{"compound": "cubic InN", "system": "+1.6% biaxial strain in the (001) plane", "method": "vdW-DF2", "remark": "without LO-TO splitting", "highest Γ-point phonon frequency [cm⁻¹]": 402, "experiment": "InN (F-43m): highest zone-centre phonon 457 cm⁻¹ (film, Raman scattering)"}
{"compound": "rhombohedral BaMgTe2", "space_group": "R-3m", "method": "DFT (r2SCAN)", "remark": "without LO-TO splitting", "highest Γ-point phonon frequency [cm⁻¹]": 201}
{"compound": "Ti2Hf3CN4", "space_group": "P-6m2", "method": "PET-OMat-S (machine-learned potential)", "remark": "without LO-TO splitting", "highest Γ-point phonon frequency [cm⁻¹]": 605}
{"compound": "Ga2B6N5P3", "space_group": "P3m1", "method": "PET-OMat-S (machine-learned potential)", "remark": "without LO-TO splitting", "highest Γ-point phonon frequency [cm⁻¹]": 1044}
{"compound": "BaCdIn3", "space_group": "I-4m2", "method": "DFT (r2SCAN)", "remark": "without LO-TO splitting", "highest Γ-point phonon frequency [cm⁻¹]": 157}
{"compound": "Ca2Au2PSb", "space_group": "P3m1", "method": "WC", "remark": "without LO-TO splitting", "highest Γ-point phonon frequency [cm⁻¹]": 228}
{"compound": "monoclinic Na2SnZrS4", "space_group": "P2/m", "system": "on the lattice of Na2SnZrSe4", "method": "PET-OMAD-S (machine-learned potential)", "remark": "without LO-TO splitting", "highest Γ-point phonon frequency [cm⁻¹]": 277}
{"compound": "tetragonal NaLiCdTiO4", "space_group": "I-4", "system": "-3% biaxial strain in the (001) plane", "method": "DFT-PBEsol", "remark": "without LO-TO splitting", "highest Γ-point phonon frequency [cm⁻¹]": 729}
{"compound": "tetragonal CaAuAl6", "space_group": "P4/mmm", "method": "MACE-MPA-0 (machine-learned potential)", "remark": "without LO-TO splitting", "highest Γ-point phonon frequency [cm⁻¹]": 361}
{"compound": "KIF2", "space_group": "P63/mmc", "system": "+3% biaxial strain in the (10-10) plane, other dimensions held", "method": "DFT (r2SCAN)", "remark": "without LO-TO splitting", "highest Γ-point phonon frequency [cm⁻¹]": 456}
{"compound": "monoclinic NaTaOCl4", "space_group": "C2", "system": "-0.8% biaxial strain in the (100) plane", "method": "MACE-MPA-0+D3(BJ) (machine-learned potential)", "remark": "without LO-TO splitting", "highest Γ-point phonon frequency [cm⁻¹]": 527}
{"compound": "tetragonal WO3", "space_group": "P-421m", "system": "-1.5% biaxial strain in the (001) plane", "method": "hybrid DFT (HSE06)", "remark": "without LO-TO splitting", "highest Γ-point phonon frequency [cm⁻¹]": 1109}